At the WC level, hexagonal CdSnS2 (P-6m2, hexagonal) shows an energy of formation of -0.40 eV/atom. At the GLLB-SC level, rhombohedral CdPdF6 (R-3, rhombohedral) shows a computed band gap of 3.37 eV. At the DFT (PBEsol) level, TiN (uniaxial ε_[111] = +2%, ε⊥ = 0) shows a mean distance to the nearest neighbour of 2.116 Å, a shortest distance from Ti to its first shell of neighbours of 2.116 Å and a longest distance from Ti to its first shell of neighbours of 2.116 Å. At the DFT (PBE) level, tetragonal HfSiS4 (I41/amd, tetragonal) shows a hole mass (harmonic mean over directions) of 0.962 m_e. At the DFT (PBEsol) level, rhombohedral GaScAl2N4 (R-3m, rhombohedral) shows a volume of 9.3 Å³/atom. According to DFT (PBE), B2AsSb (R3m) (+3% uniaxial strain along [0001]) has a hole mass (harmonic mean over directions) of 0.233 m_e. According to DFT (PBEsol), CuPt-ordered InAlP2 has an elastic constant C33 of 144.3 GPa, an elastic constant C44 of 33.36 GPa, a Poisson's ratio (Hill average) of 0.285, a Vickers hardness (empirical estimate) of 5.738 GPa, a longitudinal speed of sound in a polycrystal of 5.840 km/s and a transverse speed of sound in a polycrystal of 3.201 km/s. At the MS2 level, trigonal TiSiC2 (P3m1, trigonal) (+2.25% uniaxial strain parallel to [11-20]) (remark: doubtful: the k-points may have missed a band edge, or a crossing of bands) shows a mean electron mass of 0.32 m_e. According to revTPSS, trigonal Y3AgIr2 (P-3m1, trigonal) has a density of states within about 0.4 eV of the Fermi level of 0.462 states/eV per atom. According to PET-OMAD-S (machine-learned potential), trigonal BeZnS2 (P3m1, trigonal) (remark: without LO-TO splitting) has a top optical phonon of 569 cm-1. According to r2SCAN meta-GGA, rhombohedral ZrTiC (R3m, rhombohedral) has an energy of formation of -0.74 eV/atom. Experiment gives unstrained Cu2O (Pn-3m) a density of 6.14 g/cm³ (298 K). According to DFT (PBEsol), cubic Cu2O (Pn-3m, cubic) (biaxial ε∥ = -0.5%, (001) plane) has a density of 6.276 g/cm³, a mean distance to the nearest neighbour of 1.832 Å, a shortest distance from O to its first shell of neighbours of 1.832 Å, a longest distance from O to its first shell of neighbours of 1.832 Å and a strain normal to the (001) plane of 0.891 %. According to HSE06@PBE, tetragonal BaPbMo2O8 (I-4, tetragonal) has a computed band gap of 4.49 eV. According to PBEsol+D3(BJ), tetragonal GePbC2 (P-4m2, tetragonal) has a mean electron mass of 0.08 m_e. According to PET-OMAD-S (machine-learned potential), cubic Cs4Cl3F (Pm-3m, cubic) has a volume of 38.1 Å³/atom. As measured, ZnF2 (P42/mnm) has a band gap of 7.0 eV. According to rSCAN, rutile ZnF2 (P42/mnm, tetragonal) has a computed smallest direct gap of 4.204 eV. In experiments on unstrained Li2Se (Fm-3m), the volume is 18.05 Å³/atom (diffraction). According to DFT (PBE), antifluorite Li2Se (+0.8% uniaxial strain parallel to [001]) has a volume of 18.2 Å³/atom. At the DFT (PBEsol) level, Sr3MgO4 (Pm-3m) shows a shear modulus (Hill average) of 65.06 GPa, a Young's modulus (Hill average) of 160.8 GPa, a highest zone-centre vibration of the computed cell of 369.2 cm⁻¹, a Poisson's ratio (Hill average) of 0.236, a longitudinal speed of sound in a polycrystal of 6.309 km/s and a transverse speed of sound in a polycrystal of 3.710 km/s. At the DFT (PBEsol) level, tetragonal GaAlSb2 (P-4m2, tetragonal) shows a computed smallest direct gap of 0.497 eV. At the PET-OMAD-S (machine-learned potential) level, cubic BaCl2 shows a shear modulus (Hill average) of 8.75 GPa, a Young's modulus (Hill average) of 24.03 GPa, an elastic constant C11 of 48.67 GPa, an elastic constant C12 of 23.30 GPa, an elastic constant C44 of 6.79 GPa and a highest zone-centre vibration of the computed cell of 181.7 cm⁻¹. According to HSE06 hybrid DFT, cubic CaAuSb (F-43m, cubic) (in the CaAuBi lattice) has a computed band gap of 0.00 eV. According to DFT-LDA, tetragonal InBP2 (P-4m2, tetragonal) has a computed band gap of 0.00 eV. In experiments on unstrained InP (F-43m), the electron mobility is 5400 cm²/(V s) (300 K, handbook's upper value for pure samples). In experiments on unstrained InP (cubic, F-43m), the hole mobility is 150 cm²/(V s) (300 K). According to PBEsol on HSE06 bands+SOC, zinc-blende InP (F-43m) (-1.5% biaxial strain in the (001) plane) has an electron mobility at 300 K (mean over directions) of 3639 cm²/(V s), an electron mobility at 300 K (in the strained plane, on average) of 3668 cm²/(V s), an electron mobility at 300 K (normal to the strained plane) of 3580 cm²/(V s), a hole mobility at 300 K (mean over directions) of 246.9 cm²/(V s), a hole mobility at 300 K (in the strained plane, on average) of 262.3 cm²/(V s) and a hole mobility at 300 K (normal to the strained plane) of 216.0 cm²/(V s). According to DFT (PBEsol), rhombohedral MgZnSe2 (R-3m, rhombohedral) (-3.6% uniaxial strain parallel to [0001]) has a shear modulus (Hill average) of 34.52 GPa, a Young's modulus (Hill average) of 90.37 GPa, an elastic constant C11 of 124.2 GPa, an elastic constant C12 of 58.15 GPa and an elastic constant C13 of 52.16 GPa. When CuI (cubic (Td)) is measured, the band gap is 3.12 eV (single crystal, direct). According to DFT (PBEsol), orthorhombic CuI (Cmcm, orthorhombic) (remark: doubtful: the gap is so narrow that the bands may be crossed or inverted) has a computed band gap of 0.05 eV. According to r2SCAN meta-GGA, trigonal Nb4Al2CN (P-3m1, trigonal) has a computed band gap of 0.00 eV. At the DFT (PBEsol) level, InScAl2N4 (R-3m) shows an elastic Debye temperature of 787.7 K. At the rSCAN level, tetragonal CaAl2Se4 (I-4, tetragonal) (remark: doubtful) shows a hole mass (harmonic mean over directions) of 1.498 m_e. At the DFT-LDA level, KNaH2 (P4/mmm) shows a computed band gap of 2.15 eV. According to HSE06 hybrid DFT, trigonal TiSi2C3 (P3m1, trigonal) (+1.5% biaxial strain parallel to (0001), zero out-of-plane strain) has a computed band gap of 2.13 eV. According to DFT-LDA, Al (under an applied pressure of 3 GPa) has a density of states within about 0.2 eV of the Fermi level of 0.384 states/eV per atom and a mean Fermi velocity of 14.93 10⁵ m/s. At the DFT (PBEsol) level, NaCl-type SrSe shows a shear modulus (Hill average) of 29.16 GPa, a Young's modulus (Hill average) of 72.03 GPa, an elastic constant C11 of 106.6 GPa, an elastic constant C12 of 14.66 GPa and an elastic constant C44 of 21.33 GPa.